Computed values

Th4AlGe (I422)
functional: r2SCAN meta-GGA
B0: 73 GPa

SnGe2As3 (P-3m1)
functional: r²SCAN+rVV10
B0: 83 GPa

Na3Pd4H9 (R-3m)
functional: r2SCAN meta-GGA
B0: 89 GPa

LiSc2O3 (Immm)
functional: r2SCAN meta-GGA
B0: 160 GPa

Sc3Bi2Te (Cmcm)
functional: r²SCAN+rVV10
B0: 67 GPa

Ta2Rh5Ga (Pbam)
functional: r2SCAN meta-GGA
B0: 260 GPa

GaHf3N2 (P63/mmc)
functional: DFT (PBEsol)
B0: 198 GPa

LiFeTiO4 (Imma)
functional: r²SCAN+U
B0: 133 GPa

Ru16SnSi15 (Fm-3m)
functional: r2SCAN meta-GGA
B0: 271 GPa

perovskite Mn2CrSbO6
functional: r²SCAN+U
B0: 194 GPa

Bi10Se3 (R-3m)
functional: r²SCAN+rVV10
B0: 37 GPa

Ba5Sc6O14 (Cmc21)
functional: r2SCAN meta-GGA
B0: 63 GPa

AcPt2Al (Pnma)
functional: r2SCAN meta-GGA
B0: 109 GPa

LiSc3O4 (Pm-3m)
functional: r²SCAN+rVV10
B0: 189 GPa

CrZrSbO6 (P42nm)
functional: r²SCAN+U
B0: 213 GPa

orthorhombic BaSi2 (Pnma)
functional: r²SCAN+rVV10
B0: 36 GPa
lab value: bulk modulus 27.94 GPa (powder, high-pressure X-ray diffraction)